ilmenite-type magnesium metastannate (R-3) by rigid-ion Morse (force field) → G_Hill 68.83 GPa, Hill-averaged Young's modulus 179.1 GPa, second-order elastic constant C11 286.3 GPa, second-order elastic constant C12 115.6 GPa, second-order elastic constant C13 84.18 GPa, second-order elastic constant C33 225.6 GPa
Cd2Zn4S3Te3 (Cm) by MACE-MPA-0 (machine-learned potential) → G_Hill 18.96 GPa, Hill-averaged Young's modulus 49.88 GPa, isotropic Poisson ratio (VRH) 0.316, polycrystalline longitudinal sound velocity 3.750 km s⁻¹, speed of sound (shear waves, polycrystal) 1.946 km s⁻¹, elastic Debye temperature θ_D 217.0 K
tin monosulfide (SnS) (Fm-3m), on the lattice of PbS by AM05 → G_Hill 29.13 GPa, Hill-averaged Young's modulus 70.78 GPa, second-order elastic constant C11 101.1 GPa, second-order elastic constant C12 11.53 GPa, second-order elastic constant C44 21.70 GPa, isotropic Poisson ratio (VRH) 0.215 [observed: SnS (Pnma): shear modulus = 23.1 GPa (at room temperature, from the speeds of sound, on a sintered polycrystal); unstrained SnS (Pnma): Young's modulus = 39.6 GPa (ultrasonic pulse echo), Poisson's ratio = 0.251 (polycrystal, 97% dense, ultrasonic longitudinal and transverse speeds)]
NiRh2Al5 intermetallic (Pmm2) by PET-OMat-S (machine-learned potential) → G_Hill 60.42 GPa, Hill-averaged Young's modulus 157.3 GPa